With DFT (PBEsol), we obtain for H4MnO2Cl2 [#12] (uniaxial strain ε = +3% along [001]) (remark: not the ground state; doubtful) an average electron effective mass of 2.41 mₑ.
Calculations on V3GaC [Pm-3m] with LDA (VWN) yield an electronic DOS in a window of about ±0.2 eV centered on the Fermi energy of 1.624 states/eV per atom and a largest local spin magnetic moment μ_spin of 0.000 μB.
With PET-OMAD-S (machine-learned potential), we obtain for Ag6SbPS6 [R3] a shear modulus (VRH average) of 5.48 GPa, an aggregate Young's modulus Y (VRH) of 15.52 GPa, a stiffness matrix element C11 of 46.60 GPa, a stiffness matrix element C12 of 15.82 GPa, a stiffness matrix element C13 of 32.66 GPa and a stiffness matrix element C33 of 35.24 GPa.
With PBEsol+D3(BJ), we obtain for KCdCO3H [#187] an average volume per atom of 12.9 A^3/atom.
With DFT (PBEsol), we obtain for ordered Mo0.5W0.5C [#187] (keeping the NbMoC2 lattice) a θD^el of 681.4 K.
Calculations on Ta2Zn3Al3 [#47] with AM05 yield an electronic DOS in a window of about ±0.2 eV centered on the Fermi energy of 0.328 states/eV per atom.
With hybrid DFT (HSE06), we obtain for Li3UO4 [P2/c] a calculated E_gap of 3.25 eV.
With MACE-MPA-0 (machine-learned potential), we obtain for Pd6AuCu [P4/mmm] a shear modulus (VRH average) of 48.47 GPa, an aggregate Young's modulus Y (VRH) of 131.3 GPa, a stiffness matrix element C11 of 185.7 GPa, a stiffness matrix element C12 of 134.0 GPa, a stiffness matrix element C13 of 133.1 GPa and a stiffness matrix element C33 of 183.8 GPa.
Calculations on CsCl-type AgCd ((001) biaxial strain, ε = +1.5%) with WC (remark: doubtful) yield an E_strain of 0.897 meV atom⁻¹.
Calculations on Y2Ni2O7 [#227] with AM05 (remark: doubtful: it includes the strain energy of another functional's geometry) yield a heat of formation of -2.08 eV atom⁻¹.
With LDA+U, we obtain for LaNb2Al4 [I4/mmm] an average volume per atom of 18.6 A^3/atom.
Calculations on alpha-tetrathiafulvalene (C6H4S4) with PET-MAD-S 1.6+D3(BJ) (machine-learned potential) yield an average volume per atom of 13.2 A^3/atom. When it is measured, the volume is 13.85 Å³/atom (98 K, diffraction).